BaBi2Nb2O9 (I4/mmm): calculated and measured properties

### Band gap
| source | value | notes |
|---|---|---|
| r²SCAN | 1.90 eV | calculated |
| TASK | 2.31 eV | calculated |
| rev-vdW-DF2 | 1.52 eV | calculated |
| vdW-DF | 1.46 eV | calculated |
| r2SCAN+rVV10 | 1.92 eV | calculated |
| GW (G0W0@r2SCAN) | 2.93 eV | calculated |
| DD-RSH-CAM | 3.59 eV | calculated |
| G0W0 with spin-orbit coupling | 2.93 eV | calculated |
| HSE06 | 2.84 eV | calculated |
| DD-r2SCANH with spin-orbit coupling | 3.15 eV | calculated |
| WC | 1.48 eV | calculated |
| HSEsol | 2.86 eV | calculated |
| r2SCAN+D3(BJ) | 1.91 eV | calculated |
| LDA | 1.46 eV | calculated |
| experiment | 3.2 eV | powder, UV-visible absorption |
| experiment | 3.3 eV | tetragonal |

### Lattice constant c
| source | value | notes |
|---|---|---|
| r2SCAN+D3(BJ) | 24.48 Å | calculated |
| experiment | 25.6 Å | - |
| experiment | 25.638 Å | tetragonal Aurivillius (n=2), ceramic, 300 K, powder XRD |

### Lattice constant a
| source | value | notes |
|---|---|---|
| r2SCAN+D3(BJ) | 3.936 Å | calculated |
| experiment | 3.941 Å | tetragonal Aurivillius (n=2), ceramic, 300 K, powder XRD |
| experiment | 3.93 Å | Aurivillius |